{"compound": "Ca2LuPt7P3", "space_group": "I-4m2", "method": "SevenNet-l3i5 (machine-learned potential)", "bulk modulus B_0 [GPa]": 144}
{"compound": "Fe3Sn", "space_group": "P6_3/mmc", "method": "GGA-PBEsol", "volume per atom [A^3/atom]": 13, "observed": "volume = 13.98 Å³/atom (diffraction)"}
{"compound": "Cs3NaTe4", "space_group": "Immm", "system": "[001] axis strained uniaxially by +1.6%", "method": "B1WC", "theoretical band gap [eV]": 1.2}
{"compound": "Ti8CoIr", "space_group": "P2_1/m", "system": "[001]–[100] shear strain: +2.25%", "method": "LAK", "electronic density of states near the Fermi level (within about 0.4 eV) [states/eV per atom]": 1.120}